PET-OMAD-S (machine-learned potential) gives TiPdSi2 (P2_1/m, #11) (remark: doubtful: it relaxed to a cell whose proportions differ from the given one's by over 8%) a lowest optical phonon at the zone centre (negative if imaginary) of 74.65 cm⁻¹.
DFT (LDA) predicts that Zn4Se3S (P-43m) (remark: doubtful: it includes the strain energy of another functional's geometry) has an energy of mixing from ZnSe and ZnS in the F-43m structure of 7.456 meV/atom.
PBE+D3(BJ) predicts that a bismuth-on-tellurium substitution (Bi_Te) in TaMo3S6Te2 (P-6m2, #187) (1 in every 6 substituted) has a substitution energy of 0.85 eV.
Experiment gives MgH2MoO5 (P-1) a volume of 11.79 Å³/atom (diffraction). PET-OMAD-S (machine-learned potential) predicts that MgH2MoO5 (P-1, #2) has a volume of 11.8 Å³/atom.
PET-MAD-S 1.6 (machine-learned potential) predicts that a neutral native lead interstitial (Pb_i) in Pb2Si3C5 (C2, #5) (30-atom supercell, referenced to the pure elements) has a defect formation energy of 8.54 eV.
In the lab, ScPO4 (I41/amd) shows an optical gap of 7.5 eV (powder, exciton peak in VUV luminescence excitation spectrum). PW91 predicts that zircon-type scandium orthophosphate (I4_1/amd, #141) has a calculated band gap of 4.48 eV.
As measured, bulk BiCuSeO (P4/nmm) has a band gap of 0.82 eV (powder, infrared diffuse reflectance). HSEsol gives a (100) slab of BiCuSeO (P4/nmm, #129) (5.9 Å thick) (remark: doubtful: the step to a band edge, which was taken from another method's bands, may not hold here) a calculated band gap of 0.00 eV.
PET-OMAD-S (machine-learned potential) predicts that D0c Pt3Al has a volume of 14.5 Å³/atom.
DFT-r2SCAN predicts that O substituting for N (site 8 of 8) in WMo3N4 (P3m1) (4.17% O) has a density of states within about 0.4 eV of the Fermi level of 0.403 states/eV per atom.
DFT-PBE predicts that a tellurium-on-antimony substitution (Te_Sb) in ordered In0.5Al0.5Sb (I-42d, #122) (1 in every 16 substituted) (remark: doubtful: it includes the strain energy of another functional's geometry) has a substitution energy of -0.16 eV.
DFT-PBEsol gives a (10-10) slab of Sc2InN3 (P-3m1, #164) (14.0 Å thick) a surface energy of 2.92 J/m2.
MACE-MPA-0 (machine-learned potential) gives PbSnS2 (R-3m, #166) an energy of formation of -0.47 eV/atom.
DFT-PBEsol predicts that the (10-10) surface of wurtzite CdSe (P63mc) (15.2 Å film) (remark: doubtful: it includes the strain energy of another functional's geometry) has a surface energy of 0.30 J/m2.
DFT-PBEsol predicts that a phosphorus-on-sulfur substitution (P_S) (next to 3 Sn) in ZrSn3S8 (R-3m, #166) (1 in every 16 substituted) has a substitution energy of 1.96 eV.
DFT-PBEsol gives ordered Sr0.5Ca0.5 (Pmma, #51) a density of states within about 0.4 eV of the Fermi level of 1.353 states/eV per atom and an energy of mixing from Sr and Ca in the P63/mmc structure of 10.80 meV/atom.
r²SCAN+D3(BJ) predicts that an arsenic-on-phosphorus substitution (As_P) (next to 1 Mo, 4 Ta and 1 W) in Ta2WMoP4 (Amm2, #38) (1 in every 12 substituted) (remark: doubtful: it includes the strain energy of another functional's geometry) has a substitution energy of 0.98 eV.
PBE+D3(BJ) predicts that a sheet of VOClBr (Imm2) (3 layers) has a mean distance to the nearest neighbour of 2.133 Å, a height between the outermost atoms of 15.78 Å and a mean spacing of the layers of 6.167 Å.
DFT-PBEsol predicts that the (001) surface of alpha-cristobalite GeO2 (P41212) (5.5 Å film) (remark: doubtful: it includes the strain energy of another functional's geometry) has a surface energy of 1.55 J/m2.
DFT (LDA) predicts that ordered Mg0.75Cd0.25S (Pm-3m, #221) (remark: doubtful: the gap is so narrow that the bands may be inverted) has a mean electron mass of 0.19 m_e.
DFT (LDA) predicts that a (110) slab of CsCl-type ruthenium monosilicide (Pm-3m, #221) (12.4 Å thick) has a density of states within about 0.2 eV of the Fermi level of 0.316 states/eV per atom.
DFT-PBEsol gives a (010) slab of MgZn3S3Se (Cm, #8) (9.7 Å thick) a calculated smallest direct gap of 2.521 eV.
DFT-PBE gives a (0001) slab of lithium bismuthide (P6_3/mmc, #194) (8.5 Å thick) an electron affinity of 2.11 eV.
DFT-PBE predicts that LiAg2Au (Fmmm, #69) has a density of states within about 0.4 eV of the Fermi level of 0.275 states/eV per atom and an energy of mixing from LiAg3 and LiAu3 in the I4/mmm structure of -33.35 meV/atom.
DFT (LDA) predicts that La5Sn3I (P6_3/mcm, #193) has a calculated band gap of 0.00 eV.
MACE-MPA-0 (machine-learned potential) gives a (110) slab of AgPS3 (C2/m, #12) (5.7 Å thick) a surface energy of 0.03 J/m2.
DFT-PBE predicts that the (110) surface of CuSn4 (Ccce) (11.1 Å film) has a density of states within about 0.2 eV of the Fermi level of 0.462 states/eV per atom.
DFT-PBEsol predicts that the (010) surface of SiGe (Imm2) (11.9 Å film, hydrogen-capped) has an ionization energy of 4.48 eV.
DFT-PBE predicts that a neutral titanium-on-copper antisite (Ti_Cu) in TiNiCu (I4mm, #107) (27-atom host supercell) has a mean outward shift of the defect site's first shell of neighbours of 0.038 Å and a largest shift of a host atom of 0.214 Å.
r²SCAN+D3(BJ) gives an isolated sheet of WSeTe (P-3m1, #164) (layer count 2) an ionization energy of 4.26 eV.
In the lab, ZrSiO4 (zircon, I41/amd) shows a formation enthalpy of -2033.4 kJ/mol (298 K). DFT-PBEsol predicts that zirconium orthosilicate (P2, #3) (remark: doubtful: it includes the strain energy of another functional's geometry) has an energy of formation of -3.04 eV/atom.
DFT (LDA) predicts that a (11-20) slab of ordered Ga0.6Al0.4Sb (R3m, #160) (8.8 Å thick) has an ionization energy of 4.83 eV.
DFT (LDA) gives B6P5N (P31m, #157) a mean electron mass of 0.34 m_e.